{"formula": "CsNaMn2As2", "sg": "P4/nmm", "xc": "r2SCAN+rVV10", "largest atomic moment [μB]": 4.00, "magnetisation [T]": 0.00, "lead of parallel spins over the best other order [meV per magnetic atom]": -425}
{"formula": "Ba₂LaRuO₆", "sg": "C2/m", "xc": "r2SCAN", "largest atomic moment [μB]": 1.61, "magnetisation [T]": 0.00, "lead of parallel spins over the best other order [meV per magnetic atom]": -33, "measured": "ordered moment = 1.96 μB (for Ru, give or take 0.1, by neutron diffraction)"}
{"formula": "YFeC", "sg": "P4/mmm", "xc": "r2SCAN", "largest atomic moment [μB]": 2.11, "magnetisation [T]": 0.00, "size of the spin polarisation at Fermi level [%]": 0.0, "lead of parallel spins over the best other order [meV per magnetic atom]": -247.6}
{"formula": "FeV₂O₆", "sg": "C2/m", "xc": "r2SCAN+U", "remark": "the magnetic order is undecided", "largest atomic moment [μB]": 3.37, "magnetisation [T]": 0.00, "lead of parallel spins over the best other order [meV per magnetic atom]": -0.4}
{"formula": "Ni₂MnGe", "sg": "I4/mmm", "xc": "r2SCAN", "largest atomic moment [μB]": 3.66, "magnetisation [T]": 1.17, "size of the spin polarisation at Fermi level [%]": 6, "lead of parallel spins over the best other order [meV per magnetic atom]": 37}
{"formula": "Gd₂Yb₅O₈", "sg": "Cmmm", "xc": "r2SCAN", "largest atomic moment [μB]": 6.83, "magnetisation [T]": 0.00, "size of the spin polarisation at Fermi level [%]": 37, "lead of parallel spins over the best other order [meV per magnetic atom]": -1}
{"formula": "Li3Fe5Mo2O10", "sg": "P-1", "xc": "r2SCAN+U", "largest atomic moment [μB]": 3.97, "magnetisation [T]": 0.00, "lead of parallel spins over the best other order [meV per magnetic atom]": -40}
{"formula": "ZnCoO2", "sg": "P3m1", "xc": "r2SCAN+rVV10", "largest atomic moment [μB]": 2.35, "magnetisation [T]": 0.00, "lead of parallel spins over the best other order [meV per magnetic atom]": -71}
{"formula": "CsMnCoAs₂", "sg": "P4/mmm", "xc": "r2SCAN", "largest atomic moment [μB]": 3.65, "magnetisation [T]": 0.00, "size of the spin polarisation at Fermi level [%]": 0.0, "lead of parallel spins over the best other order [meV per magnetic atom]": -294}
{"formula": "Sr₃Mn₄Ni₂P₆", "sg": "I4/mmm", "xc": "r2SCAN", "largest atomic moment [μB]": 3.60, "magnetisation [T]": 0.00, "size of the spin polarisation at Fermi level [%]": 0.0, "lead of parallel spins over the best other order [meV per magnetic atom]": -468}
{"formula": "K₂NbI₄F₂", "sg": "I4/mmm", "xc": "r2SCAN+rVV10", "largest atomic moment [μB]": 0.39, "magnetisation [T]": 0.00, "lead of parallel spins over the best other order [meV per magnetic atom]": -7}
{"formula": "BiCmBr₆", "sg": "R3", "xc": "HSE06+D3", "largest atomic moment [μB]": 6.77, "magnetisation [T]": 0.30, "lead of parallel spins over the best other order [meV per magnetic atom]": 0.0}